Calculated properties

Q: What does SCAN give for TaNbC [No. 156]?
A: The DOS near E$_{F}$ (about ±0.4 eV) is 0.302 states/eV per atom.

Q: What does GGA-PBEsol give for the (11-20) surface of ferroelectric LiTaO3 [R3c] (5.1 Å film)?
A: The IP is 6.36 eV.

Q: What does GFN1-xTB (tight binding) give for NbWSe$_{4}$ [No. 187]?
A: The DOS near E$_{F}$ (about ±0.4 eV) is 0.547 states/eV per atom.

Task: estimate the r2SCAN meta-GGA result for neutral H in an interstitial position ($\mathrm{H_{i}}$) in In$_{4}$GaAlP$_{6}$ [No. 6] (24-atom cell, chemical potentials of the pure elements) (remark: doubtful: it includes the strain energy of another functional's geometry).
Answer: formation energy E$_{f}$ 1.74 eV

Task: estimate the HSE06@PBE result for a (1 0 0)-oriented alpha-CdSO4 surface [Pmn21] (thickness t = 6.6 Å).
Answer: electron affinity (EA) 4.33 eV

Task: estimate the GGA-PBEsol result for the (110) surface of Li3Sb [Fm-3m] (4.6 Å film).
Answer: IP 3.53 eV
When Li3Sb (α, Na3As type, P63/mmc) is measured, the ionisation energy is 3.9 eV (photoemissive threshold).

Q: What does GGA-PBE give for rock-salt TiC?
A: The atomic volume is 10.2 Å3/atom.
As measured, it has a volume of 10.13 Å³/atom (diffraction).

Task: estimate the BLYP result for the (100) surface plane of PdNiGeSi [No. 31] (6.9 Å thick layer).
Answer: work function 4.10 eV